double perovskite Cs2NaInCl6: calculated and measured properties

Lattice thermal conductivity at 300 K
- calculated, DFT (r2SCAN): 0.568 W/(m K)
- measured: 0.43 W/(m K) (thermal conductivity, single crystal, 295 K, frequency-domain thermoreflectance)